hybrid DFT (HSE06) gives vanadium indium fluoride (VInF3) (Pm-3m) ((111)-plane biaxial strain: -3%) a lattice constant a of 4.177 Å, a density of 5.091 g/cm³, a mean distance to the nearest neighbour of 2.248 Å, a shortest distance from F to its first shell of neighbours of 2.089 Å, a longest distance from F to its first shell of neighbours of 2.089 Å and a strain normal to the (111) plane of 3.689 %.
r²SCAN+rVV10 gives Ba2AgPO6 (I4/m) a calculated band gap of 0.47 eV.
DFT (r2SCAN) predicts that the Ba-Ni-Li compound BaNi3Li2 (P6/mmm) (in the BaNi3Zn2 lattice) has a mean distance to the nearest neighbour of 2.579 Å and a mean distance from the Li site to its 6 nearest neighbours of 2.471 Å.
hybrid DFT (HSE06) predicts that the La-Ni-Zn-Ga compound LaNiZnGa2 (I-4m2) has a volume of 18.7 Å³ per atom.
MACE-MPA-0 (machine-learned potential) predicts that Zr2Si3C5 (I-4m2) has a volume of 12.6 Å³ per atom.
RPA@r²SCAN predicts that MgCoSb (F-43m) has a formation energy of -0.18 eV per atom.
DFT (PBEsol) gives α-zinc pyrovanadate (C2/c) ((001)-plane biaxial strain: +3%) a volume of 13.7 Å³ per atom. Measurements on unstrained Zn2V2O7 (C2/m) find a volume of 12.71 Å³/atom (diffraction).
DFT (PBEsol) predicts that tantalum titanium germanide (TaTiGe2) (P2/m) has a Poisson's ratio (Hill average) of 0.304, a longitudinal speed of sound in a polycrystal of 4.996 km/s, a transverse speed of sound in a polycrystal of 2.653 km/s and an elastic Debye temperature of 350.4 K.
AM05 gives NaBaSF (P4/nmm) (+3.6% [001] uniaxial strain) a calculated band gap of 3.18 eV.
DFT-LDA predicts that InAl2P2As (Imm2) has a volume of 22.1 Å³ per atom.
DFT (PBEsol) predicts that TiAgZnAl (Pmmm) has a volume of 15.5 Å³ per atom.
DFT-LDA predicts that Y2AgF8 (C2/m) has a density of states within about 0.4 eV of the Fermi level of 0.226 states/eV per atom.
r²SCAN+D3(BJ) gives BaCaGe4O10 (P1) (remark: doubtful) a hole mass (harmonic mean over directions) of 3.237 m_e.
r²SCAN+D3(BJ)-ATM predicts that Sr2AlAsO6 (Fm-3m) (-1% [111] uniaxial strain) has an energy relative to the unstrained cell of 1.363 meV/atom and a uniaxial stress, positive in tension of -4.122 GPa.
hybrid DFT (HSE06) predicts that double perovskite Ba2YSbO6 (Fm-3m) has a calculated smallest direct gap of 5.755 eV.
DFT (PBEsol) gives NaInS2 (R3m) an elastic Debye temperature of 290.0 K.
DFT (r2SCAN) predicts that cesium gold rhodium chloride (CsAu2RhCl6) (R-3) has a lowest optical phonon at the zone centre (negative if imaginary) of 31.07 cm⁻¹, a mean electronic relative permittivity of 4.106 and a long-wavelength refractive index (mean over directions) of 2.026.
DFT (PBEsol) predicts that CoP (cobalt monophosphide) (I4_1md) (remark: without LO-TO splitting) has a highest zone-center phonon of 384 cm⁻¹.
MACE-MPA-0 (machine-learned potential) gives the Mn-Co-Sn compound Mn2CoSn (F-43m) ((111)-plane biaxial strain: -2%) (remark: without LO-TO splitting) a highest zone-center phonon of 229 cm⁻¹.
SCAN predicts that hafnium niobium telluride (HfNb2Te6) (P-31m) (remark: doubtful: it includes the strain energy of another functional's geometry) has an energy of mixing from HfTe2 and NbTe2 in the P-3m1 structure of 29.9 meV/atom.
DFT (PBEsol) gives the Ta-Cr-Ti-Mn compound Ta2CrTiMn2 (C2/m) a magnetic moment of 0.13 μB per atom.
hybrid DFT (HSE06) predicts that SrNi2As2 (I4/mmm) (-1.5% biaxial strain in the (100) plane) has a density of states within about 0.2 eV of the Fermi level of 0.355 states/eV per atom, an energy relative to the unstrained cell of 4.399 meV/atom and a mean in-plane stress, positive in tension of -2.667 GPa.
DFT (PBEsol) predicts that Ca6GeO8 (Fm-3m) has a shear modulus (Hill average) of 73.02 GPa, a Young's modulus (Hill average) of 180.3 GPa, an elastic constant C11 of 216.7 GPa, an elastic constant C12 of 61.43 GPa and an elastic constant C44 of 70.10 GPa.
DFT (PBEsol) gives AlB3P2As2 (Cmm2) a hole mass (harmonic mean over directions) of 0.352 m_e, a shear modulus (Hill average) of 91.50 GPa, a Young's modulus (Hill average) of 220.4 GPa, a Poisson's ratio (Hill average) of 0.204 and a Vickers hardness (empirical estimate) of 13.82 GPa.
MACE-MPA-0 (machine-learned potential) predicts that ZnGa2SiAs3P (Cm) has a volume of 22.2 Å³ per atom.
optB88-vdW gives SnSi2Ge3 (P3m1) a volume of 24.7 Å³ per atom.
DFT (r2SCAN) predicts that Ga5Al2As4Sb3 (R3m) (-1% biaxial strain in the (10-10) plane) has a volume of 25.1 Å³ per atom.
TASK predicts that In2SSe2 (I41md) has an electron effective mass of 0.33 electron masses.
TASK gives SrO4I2 (Ccce) a calculated smallest direct gap of 1.678 eV.
DFT (PBEsol) gives CaAuN (P42/mmc) a formation energy of -0.48 eV per atom.
rev-vdW-DF2 predicts that AgCu2AsTe4 (I-42m) has a volume of 29.5 Å³ per atom.
DFT (r2SCAN) gives Ag2In2Sb (P-3m1) a formation energy of 0.07 eV per atom.